LiFePO4 (I-4) by LDA+U → total magnetic moment per atom 0.57 μB per atom; vs observed: LiFePO4 (orthorhombic olivine, Pnma): saturation moment per atom 0.6286 μB (single crystal, in a saturating field, 5 K, pulsed-field magnetization)